Simulation summary

crystal & space group & case & functional & remark & net magnetic moment μ [Bohr magnetons per atom] & experiment \\
\hline
hexagonal TbH$_{3}$O$_{3}$ & - & - & r2SCAN & - & 0.86 & net moment 1.29 μB/atom (along c, by magnetisation measurements, on a single crystal) \\
MnNiSe2 & P-3m1 & (10-10) surface, 12.6 Å film & PBEsol & - & 0.78 & - \\
CoPdSi(100) slab & P4/nmm & 3.5 Å thin film & BEEF-vdW & - & 0.38 & - \\
YMnPdSi$_{2}$(100) slab & I-4m2 & 4.0 Å thin film & HSE06 & - & 0.89 & - \\
Mn$_{2}$Fe$_{3}$Al$_{3}$(010) slab & Immm & 7.9 Å thin film & r2SCAN & - & 1.29 & - \\
U$_{2}$CrN$_{3}$(010) slab & Immm & 3.7 Å thin film & LDA & - & 1.05 & - \\
Rh$_{5}$Ni$_{4}$ & I4/mmm & - & r2SCAN & - & 0.85 & - \\
Sc$_{5}$Co$_{4}$Sn(110) slab & P4/mmm & 6.5 Å thin film & PBEsol & doubtful & 0.08 & - \\
TiMnFeAl(110) slab & F-43m & 4.1 Å thin film & PBEsol & doubtful & 0.75 & - \\
DyNi2P2 & I4/mmm & - & PBEsol & - & 0.93 & - \\
Fe$_{2}$CoNi$_{3}$(10-10) slab & P-3m1 & 6.4 Å thin film & PBEsol & - & 1.55 & - \\
vanadium(IV) telluride & R3m & - & vdW-DF2 & - & 0.30 & - \\
FeCo2Ni2 & I4mm & - & HSE06 & - & 1.63 & - \\
Zr$_{2}$FeSi$_{2}$(010) slab & C2/m & 7.7 Å thin film & HSE06 & - & 0.36 & - \\
Co2Pd2Ni3 & Imm2 & - & r²SCAN+rVV10 & - & 0.99 & - \\
MoSn$_{4}$S$_{10}$ & C2/m & free-standing 2D crystal, layer number N = 1 & r²SCAN+rVV10 & - & 0.13 & - \\